Compound & Space group & System & Method & Remark & Result & experiment \\
\hline
Cd2TeSe & #115 & - & r2SCAN+rVV10 & - & shear modulus 14 GPa; modulus of elasticity in tension 38 GPa & - \\
BaCu4Se3 & #63 & - & HSE06 & - & calculated smallest direct gap 0.89 eV; calculated band-gap energy (incl. SOC) 0.67 eV & - \\
Tl2WO6 & #60 & - & r2SCAN & - & V/N 13.4 Å³/atom & - \\
LaHf2NbN4 & R-3m & - & r2SCAN & - & V/N 12.7 Å³/atom & - \\
CaCoZr2O6(0001) slab & #148 & on: cation & r2SCAN & - & adsorption energy of H2O at a cation site -0.86 eV; adsorption energy of NH3 at a cation site -1.18 eV; adsorption energy difference (H2O minus NH3) at a metal or metalloid cation site 0.32 eV & - \\
CdBeS2 & I-42d & - & r2SCAN+rVV10 & - & density 4.09 g/cm3; E_coh 3.82 eV/atom & - \\
In2(CN2)3 & P312 & - & r2SCANh & - & E_f -0.02 eV/atom & - \\
MnB3 & #12 & - & r2SCAN & - & density 4.79 g/cm3; E_coh 5.62 eV/atom; DOS(EF) 0.169 per eV per atom & - \\
BaSr3Ge2 & P21/m & - & r2SCAN & - & calculated energy gap 0.38 eV & - \\
Cu2AsPS4 & #31 & - & r2SCAN & - & density 3.37 g/cm3; energy above the lowest-energy combination of other phases 139 meV/atom; E_coh 3.40 eV/atom & - \\
Sc4CO3 & #12 & - & r2SCAN & - & net magnetization 0.00 μB/atom & - \\
Ba2O(O2) & #129 & - & r2SCAN & without LO-TO splitting & top zone-centre optical mode 915 cm⁻¹ & - \\
Ti16Ru15Ag & Fm-3m & (110) surface & r2SCAN & - & E_surf 2.60 J m⁻² & - \\
Sc2ZrGa & Pnma & - & r2SCAN & - & density 4.66 g/cm3; energy above the lowest-energy combination of other phases 95 meV/atom; E_coh 4.46 eV/atom; DOS(EF) 0.76 per eV per atom & - \\
Mn2O3 & C2/c & - & HSE06 & - & V/N 10.3 Å³/atom & Mn2O3 (Ia-3): volume = 10.44 Å³/atom (diffraction) \\
Ta2VB4(015) slab & #71 & - & r2SCAN & - & E_surf 2.89 J m⁻² & - \\